Computed values

According to MACE-MPA-0 (machine-learned potential), trigonal titanium oxide (TiO₂) (space group P3₁21, #152) (+1.5% axial strain along [0001] at fixed cross-section) has an energy relative to the unstrained cell of 0.815 meV/atom and a uniaxial stress, positive in tension of 0.886 GPa.
At the SevenNet-0 (machine-learned potential) level, tetragonal strontium zirconium ruthenium oxide (Sr₂ZrRuO₆) (space group P4/mmm, #123) shows a shear modulus (Hill average) of 67.03 GPa, a Young's modulus (Hill average) of 175.6 GPa, an elastic constant C11 of 246.9 GPa, an elastic constant C12 of 133.4 GPa, an elastic constant C13 of 92.47 GPa and an elastic constant C33 of 257.1 GPa.
According to rev-vdW-DF2, monoclinic tungsten titanium molybdenum telluride (WTiMo₂Te₈) (space group Cm, #8) ((100) plane strained biaxially by +0.5%) has a longest distance from W to its first shell of neighbours of 2.746 Å and a strain normal to the (100) plane of -0.492 %.
According to PBE+D3(BJ), monoclinic InGaSSe (space group Pm, #6) (under uniaxial strain of -0.75% in the [100] direction) has a lattice constant a of 6.560 Å, a lattice constant b of 3.827 Å, a lattice constant c of 16.07 Å, a density of 4.865 g/cm³, a mean distance to the nearest neighbour of 2.483 Å and a shortest distance from Se to its first shell of neighbours of 2.481 Å.
At the PBE level, rocksalt GaN shows a computed band gap of 0.42 eV. Experimentally, GaN (P63mc) has a band gap of 3.34 eV.
At the r2SCAN level, cubic indium oxide (In₂O) (space group Pn3̄m, #224) (at 2 GPa) shows a density of states within about 0.2 eV of the Fermi level of 0.395 states/eV per atom.
At the SevenNet-0 (machine-learned potential) level, Ti3CrMo2N6 (space group P-6) (-0.75% biaxial strain in the (0001) plane) shows a volume of 10.5 Å³/atom.
According to HSE06, low quartz (SiO₂) has a computed smallest direct gap of 8.040 eV. In experiments on SiO2 (P42/mnm), the optical gap is 8.75 eV (single crystal, 290 K, optical absorption threshold).
At the PBE level, monoclinic tantalum vanadium oxide (Ta₃VO₁₀) (space group Pm, #6) shows a hole mass (harmonic mean over directions) of 3.147 m_e.
According to LAK, Ni4GeSn (space group P-6m2) (at 7.5 GPa) has a density of states within about 0.2 eV of the Fermi level of 0.591 states/eV per atom.
At the SevenNet-0 (machine-learned potential) level, Au5Ag6Al3 (space group P3m1) shows an elastic constant C44 of 14.43 GPa.
According to PET-OMAD-S (machine-learned potential), In4Ga2P3Sb3 (space group P3m1) (remark: without LO-TO splitting) has a highest zone-center phonon frequency of 335 cm-1.
At the PBE+D3(BJ) level, tetragonal CuGaF₂Cl₂ (space group P4mm, #99) shows a density of 3.427 g/cm³ and a lattice constant a of 3.761 Å.
According to LDA, CuPt-ordered InGaAs₂ (space group R3m, #160) has a mean distance to the nearest neighbour of 2.480 Å, a lattice constant a of 4.117 Å, a lattice constant c of 20.23 Å and a mean distance from the As site to its 4 nearest neighbours of 2.525 Å.
According to PBE, GeSi2N4 (space group Pm) (-1% biaxial strain in the (001) plane) has a volume of 11.2 Å³/atom.
According to PBEsol, Co2HfGa2 (space group I4/mmm) has a volume of 14.2 Å³/atom.
According to HSE06@PBE, 2H-SiC ((101̄0) plane strained biaxially by +0.75%) has a computed band gap of 3.14 eV. Experimentally, unstrained SiC (2H, P63mc) has a band gap of 3.3 eV (298 K, indirect, approximate).
According to PET-MAD-S 1.6 (machine-learned potential), Cs2PbSnI6 (space group P4/mmm) (remark: without LO-TO splitting) has a highest zone-center phonon frequency of 120 cm-1.
At the PBEsol level, rhombohedral TlGeI₃ (space group R3m, #160) (+1.6% axial strain along [0001] at fixed cross-section) shows a hole mass (harmonic mean over directions) of 0.096 m_e, an energy relative to the unstrained cell of 0.397 meV/atom and a uniaxial stress, positive in tension of 0.236 GPa.
According to EAM (force field), L10 NiFe (space group P4/mmm, #123) has a lowest optical phonon at the zone centre (negative if imaginary) of 375.9 cm⁻¹.
According to rev-vdW-DF2, orthorhombic FeCoNi₂ intermetallic (space group Pmmm, #47) (remark: not the ground state) has a net magnetic moment of 0.00 μB/atom.
According to PBEsol, cubic HfOS (space group P2₁3, #198) has a Poisson's ratio (Hill average) of 0.323, a longitudinal speed of sound in a polycrystal of 5.297 km/s, a transverse speed of sound in a polycrystal of 2.706 km/s and an elastic Debye temperature of 367.1 K.
According to PBE, rhombohedral WMoZn₁₂ intermetallic (space group R3̄m, #166) ((0001) plane strained biaxially by -4.5%) has a strain normal to the (0001) plane of 2.402 %.
According to PBE, trigonal Cd₃S₂Te (space group P3m1, #156) ((0001) plane strained biaxially by -2%) has an energy relative to the unstrained cell of 6.138 meV/atom and a mean in-plane stress, positive in tension of -1.658 GPa.
According to EAM (force field), tetragonal FeCo₆Pt intermetallic (space group P4/mmm, #123) ((110) plane strained biaxially by +0.75%) has an energy relative to the unstrained cell of 1.022 meV/atom and a mean in-plane stress, positive in tension of 1.924 GPa.
According to r2SCAN, cubic Ti₃Hg intermetallic (space group Pm3̄m, #221) has a bulk modulus of 125 GPa.
At the PBE level, tetragonal gallium indium nitride (GaInN₂) (space group P4/nmm, #129) shows a computed smallest direct gap of 0.802 eV. As measured, In0.5Ga0.5N (alloy, wurtzite, P63mc) has a band gap of 1.75 eV (film, 295 K, optical absorption).
According to r2SCAN, MgAg5Cd4 (space group P4/mmm) (-2% biaxial strain in the (110) plane) has a lattice constant a of 3.384 Å, a lattice constant c of 15.83 Å, a density of 9.286 g/cm³, a mean distance to the nearest neighbour of 2.827 Å, a shortest distance from Cd to its first shell of neighbours of 2.838 Å and a longest distance from Cd to its first shell of neighbours of 3.384 Å.
At the PBEsol level, tetragonal Ag₄TiSe₂S₂ (space group P4̄2₁m, #113) shows a computed smallest direct gap of 1.532 eV.
According to MACE-MPA-0+D3(BJ) (machine-learned potential), orthorhombic strontium zirconium tin oxide (Sr₂ZrSnO₆) (space group Amm2, #38) has a bulk modulus of 143 GPa.
At the GW (G₀W₀@PBE) level, trigonal Mo₂Se₃Te (space group P3m1, #156) (under uniaxial strain of +0.75% in the [0001] direction) shows a computed band gap of 0.99 eV. As measured, Mo2Se3Te (alloy, P63/mmc) has an optical gap of 1.42 eV (1 layer, photoluminescence peak).
According to PBEsol, monoclinic cadmium mercury telluride (Cd₃HgTe₄) (space group Cm, #8) ((010) plane strained biaxially by -0.5%) has a lattice constant a of 16.94 Å, a lattice constant b of 4.618 Å, a lattice constant c of 7.903 Å, a density of 6.367 g/cm³, a mean distance to the nearest neighbour of 2.807 Å and a shortest distance from Te to its first shell of neighbours of 2.804 Å.